## lead fluoride (PbF<sub>2</sub>) [Fm-3m, #225]
revPBE+D3 results
static permittivity: 32.7
measured: static permittivity 29 (fluorite, single crystal, 298 K)

## scheelite-type barium molybdate [I4<sub>1</sub>/a, #88]
LDA results
static permittivity: 9.7
measured: static permittivity 9.84 (microwave dielectric measurement)

## 8H hexagonal perovskite LiBa<sub>4</sub>Ta<sub>3</sub>O<sub>12</sub>
RPBE results
static permittivity: 69.9
measured: LiBa4Ta3O12 (8H): static permittivity 28 (polycrystal, 298 K)

## neodymium aluminate (NdAlO<sub>3</sub>) [R-3c, #167]
B3LYP results
static permittivity: 26.2
measured: static permittivity 22.3 (perovskite, at microwave frequency)

## barium zinc pyrophosphate (BaZnP<sub>2</sub>O<sub>7</sub>) [P-1, #2]
PBE0 results
static permittivity: 9.0

## BaY<sub>2</sub>ZnO<sub>5</sub> [Pnma, #62]
r²SCAN results
static permittivity: 19.1
measured: static permittivity 15.4 (ceramic, microwave frequency)

## Ba5Ta4O15 [P-3m1]
RPBE results
static permittivity: 96.9
measured: static permittivity 30 (ceramic, microwave frequency)

## rock-salt SrO [Fm-3m]
LDA results
static permittivity: 18.6
measured: static permittivity 13.3 (273 K, at 2 MHz)

## strontium thiogallate (SrGa<sub>2</sub>S<sub>4</sub>) [Fddd, #70]
r²SCAN+D4 results
static permittivity: 8.6
measured: static permittivity 14 (orthorhombic)

## alpha-bismuth triborate
r²SCAN+D4 results
static permittivity: 9.0
measured: static permittivity 13.8 (α, single crystal, 298 K, component eps33, constant stress)

## YGG (yttrium gallium garnet)
r²SCAN+D4 results
static permittivity: 12.3
measured: static permittivity 11.56 (microwave dielectric ceramic)

## EuO [Fm-3m]
HSE06 results
static permittivity: 47.7
measured: static permittivity 23.9 (cubic, bulk value)

## beryllium telluride (BeTe) [F-43m, #216]
r²SCAN+D4 results
static permittivity: 8.1

## rock salt silver chloride [Fm-3m, #225]
PBE results
static permittivity: 15.5
measured: static permittivity 12.3 (cerargyrite)

## α-GeSe [Pnma]
PBE+D3 results
remark: D3 may have made this false
static permittivity: 26.7

## sanbornite (barium disilicate)
B3LYP results
static permittivity: 8.2
measured: static permittivity 6.7 (polycrystal, 92% dense, Hakki-Coleman resonator)

## MgTe2O5 [Pbcn]
revPBE+D3 results
static permittivity: 15.8
measured: static permittivity 10.5 (ceramic, at 5.3 GHz)

## alpha-tin selenide [Pnma, #62]
BLYP results
remark: it relaxed far from the starting structure
static permittivity: 14.8
measured: static permittivity 45 (orthorhombic, distorted NaCl)

## indium(I) bromide (InBr) [Cmcm, #63]
r²SCAN+rVV10 results
static permittivity: 45.3
measured: static permittivity 34.7

## zinc gallate spinel
LDA results
static permittivity: 10.6
measured: static permittivity 10.5 (microwave Hakki-Coleman resonator)

## α-dibismuth trimolybdenum dodecaoxide
HSE06+D3 results
remark: D3 may have made this false
static permittivity: 23.7
measured: static permittivity 19 (ceramic, at microwave frequency)

## wurtzite gallium nitride [P6<sub>3</sub>mc, #186]
HSE06+D3 results
static permittivity: 9.3
measured: static permittivity 9 (300 K)

## rock salt rubidium fluoride [Fm-3m, #225]
PBE0 results
static permittivity: 7.0
measured: static permittivity 6.48 (293 K)

## YAP (yttrium orthoaluminate)
r²SCAN results
static permittivity: 16.8
measured: static permittivity 15.7 (at 10 GHz)

## rock-salt NaBr [Fm-3m]
LDA results
static permittivity: 6.0
measured: static permittivity 6.3957 (NaCl structure, single crystal, 300 K, at 1 kHz)

## Ni3(BO3)2 [Pnnm]
r²SCAN+D4, with HSE06's ε∞ results
static permittivity: 7.2

## alpha-SnS [Pnma]
r²SCANh results
static permittivity: 21.7
measured: static permittivity 32 (orthorhombic, distorted NaCl)

## chalcostibite copper antimony disulfide
RPBE results
static permittivity: 24.0
measured: static permittivity 100 (295 K, at 10 GHz, along chain axis)

## CaCuP<sub>2</sub>O<sub>7</sub> [P2<sub>1</sub>/c, #14]
PBE results
static permittivity: 9.2
measured: static permittivity 7.33 (ceramic, microwave frequency)

## kyawthuite (BiSbO4) [C2/c]
PBEsol results
static permittivity: 22.3
measured: static permittivity 19.3 (powder, microwave dielectric measurement)

## strontium azide (Sr(N<sub>3</sub>)<sub>2</sub>) [Fddd, #70]
r²SCAN0 results
static permittivity: 6.0
measured: static permittivity 8.3

## rutile tin dioxide
HSE06 results
static permittivity: 11.0
measured: static permittivity 9 (ceramic)